| Compound | Space group | Case | Method | Result | experiment |
|---|---|---|---|---|---|
| ZrTiSi2Ge2 | P2 | Sc substituting for Zr (next to 6 Ge and 4 Si), 1 in 4 | GGA-PBEsol | a-axis length 6.159 Å; b 5.006 Å; cell parameter along the c axis 6.169 Å; mean dopant-site bond length (CN = 10) 2.801 Å; change in cell volume per atom -0.121 % | - |
| monoclinic Sr2CN2Cl2 | C2/m | - | GGA-PBEsol | a-axis length 9.589 Å; b 4.224 Å; cell parameter along the c axis 7.180 Å; theoretical density 3.301 g cm⁻³; average nearest-neighbor distance 2.119 Å; lattice angle β of the conventional cell 98.21 deg | a = 9.623, b = 4.251, c = 7.25 Å (single crystal, single-crystal structure determination, on the paper's own axes) |
| tetragonal ordered Sn0.5Ge0.25Si0.25 | P-4m2 | - | r²SCAN | a-axis length 4.297 Å; cell parameter along the c axis 6.052 Å | - |
| monoclinic Ta2NbAl9 | C2/m | - | LDA | a-axis length 13.68 Å; b 5.369 Å; cell parameter along the c axis 5.013 Å; theoretical density 6.328 g cm⁻³; average nearest-neighbor distance 2.682 Å; lattice angle β of the conventional cell 95.87 deg | - |
| monoclinic SnGeSiN4 | Cm | Sb_Sn center, substitution level 1/4 | GGA-PBEsol | a-axis length 10.18 Å; b 5.994 Å; cell parameter along the c axis 5.884 Å; mean dopant-site bond length (CN = 6) 2.089 Å; change in cell volume per atom 0.709 % | - |
| orthorhombic ordered In0.5Al0.5N | Pmc21 | - | GGA-PBE | a-axis length 3.321 Å; b 5.812 Å; cell parameter along the c axis 5.420 Å | - |
| Ba2N | R-3m | - | GGA-PBEsol | a-axis length 3.941 Å; cell parameter along the c axis 22.48 Å; theoretical density 4.758 g cm⁻³; average nearest-neighbor distance 2.717 Å; shortest interatomic distance 2.717 Å | a = 4.029, c = 22.425 Å (293 K) |
| orthorhombic InGaPAs | I212121 | - | GGA-PBE | a-axis length 5.859 Å; b 5.862 Å; cell parameter along the c axis 11.61 Å | - |
| cubic aluminum nitride (AlN) | F-43m | As_N center, substitution level 1/16 | GGA-PBEsol | a-axis length 4.454 Å; mean dopant-site bond length (CN = 4) 2.258 Å; change in cell volume per atom 5.359 % | - |
| InAl5N6 | P3m1 | Mg substituting for In, 1 in 4 | GGA-PBEsol | a-axis length 3.141 Å; cell parameter along the c axis 15.63 Å; mean dopant-site bond length (CN = 4) 2.019 Å; change in cell volume per atom -1.155 % | - |
| tetragonal AuAg9In2 | P4/mmm | Cd_In center, substitution level 1/4 | r²SCAN | a-axis length 4.155 Å; cell parameter along the c axis 12.48 Å; mean dopant-site bond length (CN = 12) 2.948 Å; change in cell volume per atom -0.430 % | - |
| orthorhombic sodium disulfide (NaS) | Cmcm | Ca_Na center (site 2 of 2), 25% Ca-doped, under +1.5% (11-20) epitaxial strain | GGA-PBEsol | a-axis length 4.284 Å; b 7.834 Å; cell parameter along the c axis 10.19 Å; mean dopant-site bond length (CN = 6) 2.894 Å; change in cell volume per atom -3.030 % | - |
| orthorhombic ordered Ge0.5Si0.5O2 | Cmmm | subjected to +1.6% equibiaxial strain parallel to (001), a {001} plane of the underlying tetragonal lattice | GGA-PBE | a-axis length 6.224 Å; b 6.301 Å; cell parameter along the c axis 2.776 Å | - |
| monoclinic BaBiO3 | C2/m | - | r²SCAN | a-axis length 10.65 Å; b 6.156 Å; cell parameter along the c axis 6.214 Å; theoretical density 7.880 g cm⁻³; average nearest-neighbor distance 2.262 Å; lattice angle β of the conventional cell 125.3 deg | a = 6.182, b = 6.136, c = 8.663 Å (monoclinic distorted perovskite, ceramic, 300 K, X-ray powder diffraction, on the paper's own axes); BaBiO3 (orthorhombic): density = 7.88 g/cm³ |
| tetragonal trisodium vanadate (Na3VO4) | I-42m | Zr_V center, substitution level 1/4 | r²SCAN | a-axis length 5.020 Å; cell parameter along the c axis 9.678 Å; mean dopant-site bond length (CN = 4) 1.964 Å; change in cell volume per atom 3.569 % | - |
| rutile iridium dioxide | - | N_O center, substitution level 1/16 | r²SCAN | a-axis length 4.510 Å; cell parameter along the c axis 3.174 Å; mean dopant-site bond length (CN = 3) 1.927 Å; change in cell volume per atom -0.006 % | - |